Calculated properties

According to DFT (PBEsol), Cs2BiSbS4 in R3m, #160 (1 + 1 superlattice) has a V/N of 29.0 Å³ per atom.
According to r2SCAN meta-GGA, TaPd3 in Pmmn, #59 has a calculated energy gap of 0.00 eV.
At the MS0 level, Ti2FeCoNi2GaAl in Pmm2, #25 (1 + 1 superlattice) shows a calculated energy gap of 0.00 eV.
According to TM, U2BiSbTe2 in P-4m2, #115 (1 + 1 superlattice) has a magnetic moment per atom of 0.90 μB/atom.
At the DFT (PBEsol) level, Zr2Cu2SiGeP2 in P-4m2 (1 + 1 superlattice) shows an average DOS within approximately ±0.4 eV of the Fermi level of 0.187 states/eV per atom.
According to B3PW91, Y2CSe in R3m, #160 has a calculated energy gap of 1.41 eV.
At the PET-OMat-S (machine-learned potential) level, Ni2PdPtSi2 in P21/m (2 + 2 superlattice) shows a B_0 of 195 GPa.
According to r2SCAN meta-GGA, orthorhombic PtSi in Pnma, #62 has a V/N of 15.1 Å³ per atom. Experimentally, it has a volume of 14.95 Å³/atom (diffraction).